Computed values

crystal; space group; case; experiment; method; remark; result
Bi2SSeTe; -; sheet, +0.75% biaxial strain in its plane; -; r2SCAN; doubtful; E_vac − E_CBM 4.71 eV
Co4GeSi3; R3; -; -; LDA (VWN); -; theoretical electronic band gap 0.00 eV
B20 CrSi; -; uniaxial strain ε = +1% along [111]; -; CHGNet 0.3.0 (machine-learned potential); -; "strain energy 0.260 meV atom⁻¹; uniaxial tensile stress (negative in compression) 0.751 GPa"
TaNbO5; Pm; (010) in-plane biaxial strain of +1%; -; LDA; doubtful; conduction-band effective mass 0.66 mₑ
ZrW3Si2Ge2; Pmm2; same cell size and shape as ZrTi3Si2Ge2; -; r2SCAN; -; D(E) averaged from about 0.2 eV below to about 0.2 eV above EF 0.648 states/eV per atom
Au3CuSn4; Pmma; uniaxial strain ε = +1% along [001]; -; PBEsol; -; D(E) averaged from about 0.4 eV below to about 0.4 eV above EF 0.366 states/eV per atom
HfSiTe; -; 2D form, under an in-plane biaxial strain of +1%; -; BLYP; -; work function φ 4.49 eV
BiAsSeTe2; -; sheet; -; HSE03; doubtful; E_vac − E_CBM 4.48 eV
Na2SO4-V; -; uniaxial strain ε = +2% along [100]; -; LDA; -; "largest Na–ligand distance in the first coordination shell 2.440 Å; avg. transverse strain εT -0.526 %"
CdAg; P-6m2; same cell size and shape as CdZn; -; PBEsol; -; "D(E) averaged from about 0.2 eV below to about 0.2 eV above EF 0.301 states/eV per atom; mean Fermi velocity ⟨vF⟩ 11.90 10⁵ m/s"
KLuS2; R-3m; -; -; PBE; -; "lowest zone-center optical phonon frequency (negative if imaginary) 93.87 cm-1; average ε∞ 4.873; isotropically averaged refractive index n(λ → ∞) 2.208; optical anisotropy Δn (ne − no) -0.294"
SiC; P63/mmc; -; SiC (24-layer polytype, R3m): volume = 10.37 Å³/atom (diffraction); LDA; -; atomic volume 15.7 Å3/atom